{"formula": "Cs2SF6", "sg": "P4mm", "xc": "r2SCAN", "magnetization M [μB per atom]": 0.00}
{"formula": "Ag3Fe4O8", "sg": "C2/m", "xc": "r2SCAN+U", "atomic volume [Å^3/atom]": 13.0}
{"formula": "SrLaTaVO6", "sg": "Pc", "xc": "r2SCAN", "mass density [g cm⁻³]": 7.21, "crystal binding energy relative to isolated atoms [eV per atom]": 6.81}
{"formula": "yellow-phase rubidium tin iodide", "sg": "Pnma", "xc": "r2SCAN+rVV10", "atomic volume [Å^3/atom]": 43.0, "lab value": "volume = 41.84 Å³/atom (diffraction)"}
{"formula": "AgTaS3", "sg": "Cmcm", "xc": "HSE06", "magnetization M [μB per atom]": 0.00}
{"formula": "Ca3Mn2N2F4", "sg": "Immm", "xc": "r2SCAN", "FM stabilisation energy against the most favourable competing order [meV per magnetic atom]": -600}
{"formula": "TaNbN3", "sg": "Pnma", "xc": "r2SCAN", "formation enthalpy [eV per atom]": -1.18}
{"formula": "NiCl2 (nickel(II) chloride)", "sg": "Pnnm", "xc": "r2SCAN+U+rVV10", "maximum magnetic moment on an individual atom [Bohr magnetons]": 1.66, "saturation magnetization [T]": 0.00, "FM stabilisation energy against the most favourable competing order [meV per magnetic atom]": -42, "lab value": "NiCl2 (CdCl2 type, R-3m): ordered moment = 2.11 μB (for Ni)"}
{"formula": "Pt2CuGa", "sg": "I4/mmm", "xc": "r2SCAN", "incompressibility [GPa]": 214}
{"formula": "KCuBr4", "sg": "P2_1/c", "xc": "HSE06", "calculated E_gap [eV]": 1.36}
{"formula": "Ba4Fe3O10", "sg": "Cmce", "xc": "r2SCAN+U", "formation enthalpy [eV per atom]": -2.28}
{"formula": "Mg2RuH6", "sg": "Fm-3m", "xc": "r2SCAN", "formation enthalpy [eV per atom]": -0.40}
{"formula": "Ca2YH7", "sg": "P-3m1", "xc": "r2SCANh", "mass density [g cm⁻³]": 2.48, "E_hull (compound itself excluded from the hull) [meV atom⁻¹]": 112}
{"formula": "Cs7Au3Sn4", "sg": "P-43m", "xc": "PBE", "mass density [g cm⁻³]": 4.27, "crystal binding energy relative to isolated atoms [eV per atom]": 2.12}
{"formula": "AlOF (aluminum oxyfluoride)", "sg": "Pmmn", "case": "orbitals: Al F O", "xc": "r2SCAN+D4", "O p contribution to the monolayer conduction band minimum [%]": 0.0}
{"formula": "KNb4O6", "sg": "P4/mmm", "xc": "PBE", "magnetization M [μB per atom]": 0.00}
{"formula": "Na3Sn2C16", "sg": "C2/m", "xc": "r2SCAN+rVV10", "atomic volume [Å^3/atom]": 13.6}
{"formula": "Li5Rh3O8", "sg": "R-3m", "xc": "r2SCAN", "atomic volume [Å^3/atom]": 9.1}
{"formula": "LaRhSi", "sg": "P4/nmm", "xc": "PBE", "atomic volume [Å^3/atom]": 21.4}
{"formula": "Li2MnFeO4", "sg": "I-4m2", "xc": "r2SCAN", "mass density [g cm⁻³]": 4.46, "crystal binding energy relative to isolated atoms [eV per atom]": 4.85, "density of states at the Fermi level [per eV per atom]": 0.12}
{"formula": "GdMgIn", "sg": "P-62m", "xc": "r2SCAN", "incompressibility [GPa]": 56}
{"formula": "CeAl2 (cerium dialuminide)", "sg": "P6/mmm", "xc": "r2SCAN", "formation enthalpy [eV per atom]": -0.46, "lab value": "CeAl2 (Fd-3m): formation enthalpy = -42 kcal/mol, or -0.607 eV/atom (298 K)"}
{"formula": "MgZnPo2", "sg": "I-42d", "xc": "r2SCANh", "calculated lowest direct bandgap [eV]": 1.38, "mass density [g cm⁻³]": 6.18}
{"formula": "Zr3Nb2Zn3", "sg": "P6_3/mcm", "xc": "PBE", "formation enthalpy [eV per atom]": -0.16}